Simulation summary

- In₂SnI₄ (indium tin iodide) (C2/m, No. 12), at a pressure of 2 GPa: r²SCANh+SOC cell volume per atom 36 Å3/atom
- intermetallic ZrNi₆Al (P4/mmm, No. 123), (110) in-plane biaxial strain of +1.5%: DFT (PBEsol) cell volume per atom 12 Å3/atom
- intermetallic NiGa (Cmcm, No. 63): HSE06 hybrid DFT cell volume per atom 13 Å3/atom; vs experiment: NiGa (Pm-3m): volume 12.09 Å³/atom (diffraction)
- In₃Al₃As₃N₂Sb (Cm, No. 8): DFT (PBEsol) cell volume per atom 21 Å3/atom
- ZnMn4S2Te3 (R3m): DFT-LDA cell volume per atom 23 Å3/atom
- hexagonal cadmium(II) telluride: r2SCAN meta-GGA cell volume per atom 35 Å3/atom; vs experiment: CdTe (F-43m): volume 34.01 Å³/atom (diffraction)
- Sc₃PdAl₃Si₂ (scandium palladium aluminum silicide) (P6̄2m, No. 189): vdW-DF2 cell volume per atom 18 Å3/atom
- InGaN₂ (indium gallium nitride) (P3m1, No. 156), at a pressure of 1.5 GPa: GFN1-xTB (tight binding) cell volume per atom 15 Å3/atom
- LaAuF₆ (lanthanum gold fluoride) (Fm3̄m, No. 225): HSE06 hybrid DFT cell volume per atom 22 Å3/atom
- Ti3RuAl3Sn2 (P-62m): MACE-MPA-0 (machine-learned potential) cell volume per atom 18 Å3/atom
- BaAuO₂ (barium gold oxide) (C2/m, No. 12): r²SCAN+D3(BJ)-ATM cell volume per atom 18 Å3/atom
- CaScSe2 (R-3m): DFT (PBEsol) cell volume per atom 22 Å3/atom
- Sc2InAlN4 (Cmmm), -1% biaxial strain in the (100) plane: r2SCAN meta-GGA cell volume per atom 11 Å3/atom
- BaSnTe (P-6m2): PET-OMat-S (machine-learned potential) cell volume per atom 37 Å3/atom
- LaFeSi₂ (lanthanum iron silicide) (C2/m, No. 12): DFT (PBEsol) cell volume per atom 18 Å3/atom
- intermetallic Cu₂Sn (Fm3̄m, No. 225): r²SCAN-L cell volume per atom 18 Å3/atom